Calculated properties

crystal, space group, case, method, remark, result, measured
greenockite (cadmium monosulfide), -, -, HSE06+D3, -, G_iso 16.9 GPa; orientation-averaged Young's modulus 46.8 GPa; aggregate Poisson's ratio 0.381; elastic tensor component C11 89.6 GPa; elastic tensor component C12 57.4 GPa; elastic tensor component C13 49.1 GPa, "shear modulus 15 GPa, Young's modulus 45 GPa, Poisson's ratio 0.38 (hexagonal, 293 K, polycrystal average from single-crystal data), C11 90.7 GPa, C12 53.2 GPa, C13 47.9 GPa"
alpha-germanium(II) sulfide, -, -, B3LYP, -, high-frequency dielectric constant ε_∞ 5.97, electronic permittivity 14.8 (along c)
perovskite barium metastannate, -, on the r2SCAN+D4 structure, r²SCAN, "of the electrons alone, at long wavelengths", RI 2.08; refractive index anisotropy (Δn) 0.000, "refractive index 2.35 (cubic perovskite, single crystal, at 355 nm)"
LBO (LBO), -, -, PBE, -, ΔH_f -2.41 eV/atom, "formation enthalpy -2335.9 kJ/mol (orthorhombic, 298 K)"
Cs5P5Se12, "P-4, #81", -, B3LYP, -, calculated energy band gap 2.72 eV, optical gap 2.17 eV (approximate absorption edge)
BaZnF4, Cmc21, -, B3LYP, -, unit-cell edge length a 4.214 Å; b-axis lattice constant 14.938 Å; cell parameter along the c axis 5.965 Å, "a = 4.191, b = 14.513, c = 5.836 Å (10 K, diffraction, on the paper's own axes)"
Fe4O5, "Cmcm, #63", -, rev-vdW-DF2, -, ΔH_f -1.24 eV/atom, -
lithium nickel phosphate (LiNiPO4), "Pnma, #62", -, r2SCAN+U, -, cell volume per atom 9.8 Å3/atom, volume 9.81 Å³/atom (diffraction)
nickel tungsten oxide (NiWO4), "P2/c, #13", -, r2SCAN+U, -, cell volume per atom 10.7 Å3/atom, volume 10.65 Å³/atom (diffraction)
indium monophosphide (InP), -, on the r2SCAN+rVV10 structure, RPA, -, cohesive energy 3.22 eV/atom, cohesive energy 630 kJ/mol (heats of formation)
sodium β-alumina (NaAl11O17), -, -, PBE, -, cell volume per atom 10.9 Å3/atom, volume 10.53 Å³/atom (diffraction)
X2-yttrium oxyorthosilicate, "C2/c, #15", -, PBE0, -, cell volume per atom 13.4 Å3/atom, volume 13.83 Å³/atom (diffraction)
rock-salt EuS, Fm-3m, -, r2SCAN+D4, -, Eu spin moment 6.79 μB, -
scheelite-type europium(II) tungstate, -, -, PBE, -, Eu spin moment 6.62 μB; W spin moment 0.07 μB, -
cubic sodium chlorate, -, -, LAK, -, unit-cell edge length a 6.459 Å, "a = 6.576 Å (single crystal, 298.2 K, X-ray diffraction)"
LaB4, P4/mbm, -, r2SCANh, -, cell volume per atom 11.2 Å3/atom, volume 11.21 Å³/atom (diffraction)
iridarsenite (iridium diarsenide), -, on the r2SCAN structure, HSE06 with spin-orbit coupling, -, calculated minimum direct energy gap 1.56 eV, -
trogtalite (cobalt diselenide), -, -, vdW-DF3-opt2, -, longitudinal velocity of sound 5.21 km s⁻¹; shear-wave speed 3.13 km s⁻¹; Debye characteristic temperature 406 K, "Debye temperature 345 K (calorimetric, low-temperature specific heat)"
TaCl5, C2/m, -, LDA, -, cell volume per atom 24.0 Å3/atom, "volume 26.38 Å³/atom (193 K, diffraction)"
tetragonal CsAuI3 perovskite, "I4/mmm, #139", on the r2SCAN+rVV10 structure, HSE06 with spin-orbit coupling, -, calculated minimum direct energy gap 0.76 eV, "band gap 1.06 eV (powder, optical absorption edge)"
hexagonal ReB2, P63/mmc, -, LDA, -, cell volume per atom 8.8 Å3/atom, volume 9.08 Å³/atom (diffraction)
cuprous azide (CuN3), "I41/a, #88", -, RPBE, -, calculated minimum direct energy gap 2.52 eV, band gap 4.17 eV
BeSO4, I-4, -, PBEsol, -, ΔH_f -1.92 eV/atom, "formation enthalpy -288.05 kcal/mol (α, 298 K)"
alpha-bismuth sesquioxide, -, -, revPBE, -, ΔH_f -1.07 eV/atom, formation enthalpy -573.9 kJ/mol